DFT results

c-Si; LDA; computed maximum bandgap in the neighbourhood of the Fermi energy 0.487 eV; computed occupied-unoccupied gap 0.487 eV [observed: band gap 1.12 eV (cubic, 298 K)]
ScGa3O6 (space group R3); PBEsol; polycrystalline longitudinal sound velocity 7.462 km s⁻¹; transverse elastic wave velocity in the polycrystal 3.854 km s⁻¹; Debye temperature Θ$_{D}$ from the average sound velocity 592.3 K
epsilon-InSe (space group P$\bar{6}$m2), ultrathin sheet, 3 layers; PBE+D3; electron affinity 4.74 eV [observed: InSe (layered, R3m): electron affinity 4.45 eV (few layers)]
ScTlSe2 (space group R-3m), (11-20) surface, 3.9 Å film; PBEsol; electron affinity 3.60 eV
bcc Sr, (001)-oriented surface, 7.0 Å film; r²SCAN+rVV10; WF 2.66 eV [observed: Sr (Fm-3m): work function 2.74 eV (approximate, photoelectric threshold)]
HfSiTe (space group P4/nmm), Se atom occupying a Te lattice site (Se$_\text{Te}$), 1 in 8; PBE+D3(BJ); energy of substitution -0.82 eV
NiPdCo, (11$\bar{2}$0) surface slab, about 8 Å thick, with Pt for the outermost Pd; r2SCAN; WF 4.70 eV
MnCl$_{2}$ (space group C2/m), Se atom occupying a Cl lattice site (Se$_\text{Cl}$), 1 in 24; r²SCAN+rVV10; total spin magnetic moment of the cell 1 μ_B; maximum atom-resolved spin moment 4.449 μ_B
CdZn2Se3 (space group Imm2), (010) surface, 18.7 Å film; PBE; ionization potential 5.69 eV
MgCdSn2O6 (space group R3), neutral Mg vacancy, 40-atom cell, from the pure elements; PBE; formation energy E$_{f}$ 8.94 eV
CaI$_{2}$ (space group Pnnm); LDA (remark: doubtful: it includes the strain energy of another functional's geometry); E$_{form}$ -1.94 eV/atom [observed: CaI2 (P-3m1): formation enthalpy -533.5 kJ/mol (single crystal, 298 K)]
cubic ScN, (001)-oriented surface, 13.6 Å film; PBE; WF 3.56 eV
ε-SnCu$_{3}$ (space group Pmmn), (100)-oriented surface, 4.3 Å film; PBEsol; mean nearest-neighbour distance 2.585 Å; film thickness (nucleus to nucleus) 2.634 Å; min. internuclear distance 2.520 Å
ordered In$_{0.5}$Ga$_{0.5}$As (space group R3m), neutral antisite As on the In sublattice (As$_\text{In}$) (site 2 of 2), 32-atom cell; RPBE (remark: doubtful); total spin magnetic moment of the cell 0.141 μ_B; maximum atom-resolved spin moment 0.036 μ_B
zinc-blende CdTe (space group F$\bar{4}$3m); r2SCAN; lattice parameter a 6.558 Å [observed: a = 6.481 Å (zincblende, 298 K)]
wurtzite GaN, (10$\bar{1}$0)-oriented surface, 11.0 Å film; r²SCAN+rVV10 (remark: doubtful: it includes the strain energy of another functional's geometry); surface energy per unit area 2.09 J m⁻²
ordered Si$_{0.5}$Ge$_{0.5}$ (space group Iba2), (100)-oriented surface, 13.5 Å film, hydrogen-capped; r2SCAN; centre-to-centre vertical distance between the film's highest and lowest atoms other than hydrogen 11.36 Å; minimum interatomic distance excluding H atoms 2.351 Å
AlLaO$_{3}$ (space group Imma), Ca atom occupying a La lattice site (Ca$_\text{La}$), 25% Ca; r2SCAN; lattice parameter a 5.327 Å; cell length b 7.551 Å; c 5.332 Å; average bond length at the dopant site (12 nearest neighbors) 2.675 Å; lattice volume change on a per-atom basis -1.431 %
Cu$_{3}$Ni (space group Pmmm); PET-OMat-S (machine-learned potential); average volume per atom 11.5 Å3/atom
Cd$_{2}$MgO$_{3}$ (space group Cm); PBEsol; average volume per atom 14.7 Å3/atom
TaRuCoAl (space group P4mm); PBE; average volume per atom 14.1 Å3/atom
ordered Sn$_{0.5}$Ge$_{0.5}$O$_{2}$ (space group Cmmm); GLLB-SC; computed smallest direct gap 2.899 eV
Mg3Au (space group P63/mmc), (0001) surface, 4.3 Å film; PBE; WF 2.96 eV
VSnS4 (space group C2/m), sheet, 2 layers; r²SCAN+rVV10; total magnetic moment per atom 0.17 μB per atom